MgGd2Ni2 (P4/mbm): calculated and measured properties

Lattice constant a
- calculated, PBE+U: 7.396 Å
- expt.: 7.438 Å (single crystal, single-crystal X-ray diffraction)

Lattice constant c
- calculated, PBE+U: 3.804 Å
- expt.: 3.753 Å (single crystal, single-crystal X-ray diffraction)